## ZrTiN2 [R-3m], (10-10) surface, 5.3 Å film
optB86b-vdW results
density of states N(E) averaged over approximately EF ± 0.2 eV: 0.573 states/eV per atom

## ZrTiN [Pmn2_1]
PBEsol results
density of states N(E) averaged over approximately EF ± 0.2 eV: 0.504 states/eV per atom

## NaZnSb, (100) film, about 11 Å thick, with Li for the outermost Na
r²SCAN results
computed Eg^dir: 0.362 eV

## InAu2Bi [P-6m2], Cd_In, substituted fraction x = 1/8
PET-OMat-S (machine-learned potential) results
substitutional energy: 0.2 eV

## In6P2As3Sb [Cm]
r²SCAN results
remark: doubtful: the gap is so narrow that the bands may be inverted
direction-averaged hole mass mh (harmonic mean): 0.063 m₀

## Nb4TeS3Se4, 2D form
LDA results
remark: doubtful: the cell and its end members may not have kept one structure
enthalpy of mixing from the two-dimensional end members NbSSe and NbTeSe of the same structure type: -8.152 meV/atom

## SnSiC2 [I-42d], Pb_Sn, substituted fraction x = 1/8
PET-MAD-S 1.6 (machine-learned potential) results
substitutional energy: 1.7 eV

## orthorhombic platinum silicide, (001) facet, film thickness 5.9 Å
SevenNet-0 (machine-learned potential) results
surface energy γ: 0.7 J/m2

## SiGe [P-3m1], Bi_Ge (next to 4 Si), substituted fraction x = 1/16
LDA results
substitutional energy: 1.6 eV

## CaYScTe2Se2 [P2/m]
PBEsol results
maximum zone-centre phonon frequency ω_max of the modelled cell: 251.4 cm⁻¹
alloy formation enthalpy from the P2/m parent compounds CaY2Te2Se2 and CaSc2Te2Se2: 6.947 meV/atom
direction-averaged hole mass mh (harmonic mean): 0.263 m₀

## Cu3HfSb2 [P4mm]
PBE results
computed band-gap energy: 0.0 eV

## ZrO2, (010) film, about 10 Å thick, with Se for the outermost O
AM05 results
conduction band minimum below the vacuum level: 4.5 eV

## TaNbP2 [P-6m2], (11-20) surface, 6.6 Å film
PBEsol results
work function: 4.2 eV

## Ge3Si5 [Pm], As_Ge (site 3 of 3), dopant: As, 8.33%
GFN1-xTB (tight binding) results
computed occupied-unoccupied gap: 0.000 eV

## hafnium germanate [Cmmm], (100) facet, film thickness 9.8 Å
PET-OMat-S (machine-learned potential) results
surface energy γ: 0.9 J/m2

## TaAs [I41md]
r²SCAN results
lattice parameter a: 3.443 Å
lattice parameter c: 11.74 Å
D_calc: 12.21 g cm⁻³
mean NN distance: 2.612 Å
minimum distance between any two atoms: 2.612 Å
experiment: a = 3.431, c = 11.625 Å